When unstrained MnTe (Fm-3m) is measured, the volume is 26.73 Å³/atom (diffraction).
Q: What does SevenNet-l3i5 (machine-learned potential) give for MnTe (P6<sub>3</sub>/mmc, #194) (+1% biaxial strain in the (0001) plane) (remark: doubtful: it relaxed to a cell whose proportions differ from the given one's by over 8%)?
A: The volume per atom is 23 Å³ per atom.

Q: What does PBEsol give for TiNF (F-43m)?
A: The volume per atom is 10 Å³ per atom.

Q: What does MACE-MPA-0+D3(BJ) (machine-learned potential) give for In2NP (R3m)?
A: The volume per atom is 20 Å³ per atom.

Q: What does PBEsol give for MoSiC<sub>2</sub> (P6<sub>3</sub>mc, #186)?
A: The volume per atom is 11 Å³ per atom.